cubic Laves phase Zn2Hf / GGA-PBE / formation energy per atom: -0.2 eV/atom
GeSi5N8 (I-4) / GGA-PBEsol / formation energy per atom: -1.0 eV/atom
MoCrN3F3 (Cm) / rev-vdW-DF2 / formation energy per atom: -1.0 eV/atom
SnGe2Te3 (P4/mmm) / GGA-PBE / formation energy per atom: -0.2 eV/atom
β-Al9Mn3Si / GGA-PBE / formation energy per atom: -0.3 eV/atom
Cu2MnS3O9 (P-1) / PBE+U / formation energy per atom: -1.5 eV/atom
K2Rb2PCl (R-3m) / GGA-PBEsol (remark: doubtful: it includes the strain energy of another functional's geometry) / formation energy per atom: -0.7 eV/atom
BaO2 (barium dioxide) (Fm-3m) / MACE-MPA-0 (machine-learned potential) / formation energy per atom: -1.4 eV/atom [experiment: BaO2 (I4/mmm): formation enthalpy = -629.7 kJ/mol (298 K)]
B1 carborundum / GGA-PBEsol / formation energy per atom: 0.4 eV/atom [experiment: SiC (β, cubic, F-43m): formation enthalpy = -65.3 kJ/mol (298 K)]
cobalt nickel germanide (Co3Ni4Ge4) (P3m1) / DFT-LDA (remark: doubtful: it includes the strain energy of another functional's geometry) / formation energy per atom: -0.2 eV/atom
intermetallic PtCu3 (Pm-3m) / GGA-PBEsol / formation energy per atom: -0.1 eV/atom [experiment: formation enthalpy = -43.19 kJ/mol (powder, direct synthesis calorimetry)]
BiF3 (bismuth(III) fluoride) (Fm-3m), initial space group: Fm-3m / r2SCAN+D3(BJ) (remark: doubtful: it includes the strain energy of another functional's geometry) / formation energy per atom: -2.5 eV/atom [experiment: formation enthalpy = -904 kJ/mol, or -2.34 eV/atom (cubic)]
InSbSe3 (Immm) / LAK (remark: doubtful: it includes the strain energy of another functional's geometry) / formation energy per atom: -0.2 eV/atom
strontium scandium niobium oxide (Sr2ScNbO6) (P4/mmm) / SevenNet-l3i5+D3(BJ) (machine-learned potential) / formation energy per atom: -3.1 eV/atom
TiBaTe2H2 (Pmm2) / GGA-PBE / formation energy per atom: -0.6 eV/atom
MgGeN2 (magnesium germanium nitride) (R3m) / GGA-PBEsol (remark: doubtful) / formation energy per atom: -0.4 eV/atom
intermetallic Ru2Co3Al5 (P-6m2) / PET-OMat-S (machine-learned potential) / formation energy per atom: 0.1 eV/atom
calcium hafnium zirconium oxide (Ca2HfZrO6) (Fm-3m) / GGA-PBEsol / formation energy per atom: -3.2 eV/atom
niobium tungsten molybdenum sulfide (NbW2MoS8) (P3m1) / GGA-PBE (remark: doubtful: it includes the strain energy of another functional's geometry) / formation energy per atom: -0.9 eV/atom
strontium niobium titanium oxide (Sr2NbTiO6) (P4/mmm) / r²SCAN / formation energy per atom: -3.3 eV/atom
dysprosium cobalt nickel germanide (DyCo5Ni4Ge4) (I4/mcm) / GGA-PBE / formation energy per atom: -0.3 eV/atom
scandium tantalum aluminum nitride (Sc3Ta3Al2N2) (Amm2) / GGA-PBEsol / formation energy per atom: -0.9 eV/atom
Ti3Pt2CuAl6 (Imm2) / PET-OMAD-S (machine-learned potential) / formation energy per atom: -0.6 eV/atom
iridium platinum nickel silicide (IrPtNi2Si4) (Pm) / MACE-MPA-0 (machine-learned potential) / formation energy per atom: -0.6 eV/atom